Computed values

* CrTaS₄ (Cmmm, no. 65): SevenNet-l3i5 (machine-learned potential) enthalpy of formation -0.7 eV/atom
* Tl₃AsSe₂S (Cm, no. 8), +0.8% uniaxial strain along [001]: GGA-PBE maximum first-shell bond length around thallium 3.522 Å, mean lateral strain ε_lat -0.273 %
* MoGe (P2₁3, no. 198), on the lattice of RuGe: GGA-PBE calculated band-gap energy 0.0 eV
* CdHgZn2S4 (P3m1): HSE06@PBE calculated band-gap energy 1.6 eV
* HfGeO₄ (Cmmm, no. 65), +3% biaxial strain in the (001) plane, other dimensions held: SevenNet-l3i5 (machine-learned potential) lowest zone-center optical phonon frequency (negative if imaginary) 133.2 cm^-1
* Mg₂AsI (R3m, no. 160), at 2 GPa: GGA-PBEsol mean atomic volume 29 Å³ per atom
* TiSi₂O₆ (C2/c, no. 15): r²SCAN (remark: doubtful) harmonic average of the effective mass of holes over crystal directions 2.241 mₑ
* Au₁₀SnBi (C2, no. 5), -1.6% uniaxial strain along [100]: GGA-PBEsol mean density of states in a window of roughly ±0.4 eV centred on E_F 0.307 states/eV per atom
* BiMn₂SbO₆ (R3, no. 146), spins ferromagnetic: PBEsol+U mean atomic volume 12 Å³ per atom
* ordered Sn₀.₇₅Si₀.₂₅ (P4̄m2, no. 115), -0.8% uniaxial strain along [110]: AM05 calculated band-gap energy 0.0 eV
* ordered Ge₁.₅Si₁.₅N₄ (P6̄, no. 174): r²SCAN average high-frequency dielectric constant 4.393
* WVS2Te2 (P3m1): GGA-PBE total density of states (TDOS) at E_F 0.275 states/eV per atom, near-E_F spin polarization -51.84 %, largest single-site spin moment (m_max) 0.842 μB
* InHgS (P4/mmm, no. 123): GGA-PBE enthalpy of formation 0.1 eV/atom
* ordered Hg₀.₅Zn₀.₅S₀.₅Te₀.₅ (P3m1, no. 156), -0.75% biaxial strain in the (0001) plane: PET-OMat-S (machine-learned potential) strain energy per atom 0.872 meV atom⁻¹, avg. in-plane stress (+ = tension) -0.682 GPa
* GeSSe, free-standing 2D crystal: LAK (remark: doubtful) conduction band minimum below the vacuum level 5.4 eV
* BaSe₃ (P4̄2₁m, no. 113): GW (G0W0 from PBE) calculated band-gap energy 1.9 eV [experimental value: band gap = 1.6 eV (powder, optical absorption edge)]
* WVO₄ (Cmmm, no. 65), -2% biaxial strain in the (001) plane: DFT-LDA lattice parameter a 6.451 Å, lattice parameter b 6.586 Å, c-axis length 2.757 Å, D_calc 8.471 g/cm³, mean distance to the closest neighbouring atom 1.890 Å, shortest bond length from V to its first coordination sphere 1.873 Å
* GaInNSb (R3m): rVV10 enthalpy of formation -0.1 eV/atom
* ordered Al₀.₂₅Ga₀.₇₅BNP (P6̄m2, no. 187): PET-OMAD-S+D3(BJ) (machine-learned potential) lowest zone-center optical phonon frequency (negative if imaginary) 70.39 cm^-1
* ordered Hf₀.₂Zr₀.₈SSe (P3m1, no. 156): PBE+D3(BJ) D_calc 5.303 g/cm³, mean distance to the closest neighbouring atom 2.601 Å, lattice parameter a 3.677 Å, c-axis length 29.38 Å, avg. NN distance at the Zr site (6 neighbors) 2.604 Å
* 1T-PdTe₂, at 1.5 GPa: MACE-MPA-0 (machine-learned potential) mean atomic volume 25 Å³ per atom [experimental value: PdTe2 (P-3m1) at ambient pressure: volume = 23.90 Å³/atom (113 K, diffraction)]
* ordered LaTa₀.₅Nb₀.₅O₄ (C2, no. 5): MACE-MPA-0 (machine-learned potential) enthalpy of formation -3.4 eV/atom
* NiSi (P63/mmc): DFT-LDA mean density of states in a window of roughly ±0.2 eV centred on E_F 0.505 states/eV per atom, mean Fermi velocity ⟨v_F⟩ 6.811 10⁵ m/s
* ordered Al₀.₄Ga₀.₆P (I4̄m2, no. 119): GGA-PBE mean atomic volume 21 Å³ per atom